{"formula": "ZrS₂ (zirconium(IV) sulfide)", "sg": "No. 29", "case": "(1 0 0)-oriented surface, 12.8 Å thin film", "xc": "LDA", "valence band maximum below the vacuum level [eV]": 4.5, "measured": "ZrS2 (P-3m1): ionisation energy = 6.9 eV (single crystal, (001) face, photoemission threshold)"}
{"formula": "GaInAlN3", "sg": "C2/m", "case": "(100) surface, 7.5 Å film", "xc": "LDA", "valence band maximum below the vacuum level [eV]": 6.7}
{"formula": "ferroelectric orthorhombic hafnium dioxide", "case": "(1 0 0)-oriented surface, 5.2 Å thin film", "xc": "PBEsol", "valence band maximum below the vacuum level [eV]": 7.4}
{"formula": "NaInSe₂", "sg": "No. 166", "case": "(11-20)-oriented surface, 6.0 Å thin film", "xc": "PBEsol", "valence band maximum below the vacuum level [eV]": 4.7}
{"formula": "diamond cubic Si", "sg": "Fd-3m", "case": "(110) surface, 13.6 Å film, hydrogen-capped", "xc": "rev-vdW-DF2", "valence band maximum below the vacuum level [eV]": 4.7}
{"formula": "Ti₂NCl", "sg": "No. 187", "case": "(11-20)-oriented surface, 4.5 Å thin film", "xc": "PBE", "valence band maximum below the vacuum level [eV]": 4.1}
{"formula": "InAl₂N₃", "sg": "No. 156", "case": "(11-20)-oriented surface, 4.9 Å thin film", "xc": "r²SCAN", "valence band maximum below the vacuum level [eV]": 5.1}
{"formula": "B1 lead(II) selenide", "case": "(0 0 1)-oriented surface, 18.6 Å thin film", "xc": "HSE06@PBE", "valence band maximum below the vacuum level [eV]": 4.8}